Simulation summary

| formula | space group | system | theory | volume [Å³/atom] | experiment |
|---|---|---|---|---|---|
| scheelite-type HfGeO₄ | - | - | CHGNet 0.3.0+D3(BJ) (machine-learned potential) | 10 | volume 10.34 Å³/atom (diffraction) |
| Al2 S1 Se1 | Cmmm | superlattice, 3/3 stacking | DFT-HSE06 | 19 | - |